Simulation summary

When Mg2ZnN2 [Pnnm] is calculated with HSE06, the formation energy is -0.30 eV per atom.

When In2ZnNaS4 [R-3m] is calculated with r2SCAN+rVV10, the magnetic moment is 0.00 μB per atom.

When CrPdKF6 [Cc] is calculated with r2SCAN+U, the volume is 14.1 Å³ per atom.

When BeMgF4 [I41/amd] is calculated with HSE06, the calculated band gap is 10.26 eV.

We ran PBE on Pt4Mn3 [I4/mmm] and found that its magnetic moment is 0.00 μB per atom.

We ran r2SCAN on RuLiCs2O4 [Cmc21] and found that its formation energy is -1.51 eV per atom.

We ran r2SCAN on SnMgSc [I4/mmm] and found that its shear modulus is 40 GPa and its Young's modulus is 100 GPa.

When NiMnS2 [P63mc] is calculated with r2SCAN, the volume is 15.4 Å³ per atom.

When VBr2 [P-3m1] is calculated with r2SCAN+U+rVV10, the largest atomic moment is 2.57 μB, the magnetisation is 0.00 T and the lead of parallel spins over the best other order is -19 meV per magnetic atom.

We ran r2SCAN on Ru5W2B3 [Cmc21] and found that its bulk modulus is 323 GPa.

We ran r2SCAN on Ta2LiNaS4 [P-3m1] and found that its bulk modulus is 90 GPa.

When Ac3LaTe6 [R-3c] is calculated with r2SCAN+D4, the magnetic moment is 0.00 μB per atom.

We ran r2SCAN+U on Li5Ti3O8 [F222] and found that its volume is 8.9 Å³ per atom.

We ran PBE on Cs6K6As2Te3 [R-3m] and found that its formation energy is -0.68 eV per atom.

We ran r2SCAN+rVV10 on AlNbSe4I4 [P-1] and found that its formation energy is -0.60 eV per atom.

When Cr4CoZnS8 [F-43m] is calculated with r2SCAN, the volume is 17.6 Å³ per atom.

We ran r2SCAN on Li2CrH6 [P-62m] and found that its largest atomic moment is 1.49 μB, its magnetisation is 0.00 T and its lead of parallel spins over the best other order is -22 meV per magnetic atom.

When Re4ZrSi2 [Cmmm] is calculated with r2SCAN, the shear modulus is 121.7 GPa and the Young's modulus is 313 GPa.

When Ga2Pr [P6/mmm] is calculated with PBE, the volume is 23.2 Å³ per atom. When it is measured, the volume is 22.83 Å³/atom (diffraction).

We ran r2SCAN+rVV10 on MgO2H2 [Cm] and found that its volume is 7.8 Å³ per atom. Measurements on MgO2H2 (P-3m1) find a volume of 8.15 Å³/atom (diffraction).

When TlSr2SbO6 [P21/c] is calculated with r2SCAN, the energy to give off O2 is 2.87 eV per molecule and the mass that the first step gives off as O2 is 2.7 %.

We ran HSE06 on CuCs2F4 [Cmce] and found that its calculated least direct gap is 5.19 eV.

We ran r2SCAN on NaEu2O3 [Immm] and found that its formation energy is -2.83 eV per atom.

When Al11Ag6Ba2 [R-3m] is calculated with r2SCAN, the density is 5.51 g/cm³, the energy above competing phases is 25 meV/atom, the cohesive energy is 3.37 eV/atom and the states at Fermi level is 0.28 per eV per atom.